Experimentally, KBr (Fm-3m) has a volume of 35.69 Å³/atom (diffraction). When B1 potassium bromide is calculated with DFT (r2SCAN), the volume is 36 A^3/atom.

When ordered Sn0.5Ge0.5 (Pmma) (uniaxial [100] strain of -0.8%) is calculated with PET-OMAD-S (machine-learned potential), the strain energy is 0.338 meV/atom and the stress along the uniaxial loading direction (positive for tension) is -0.465 GPa.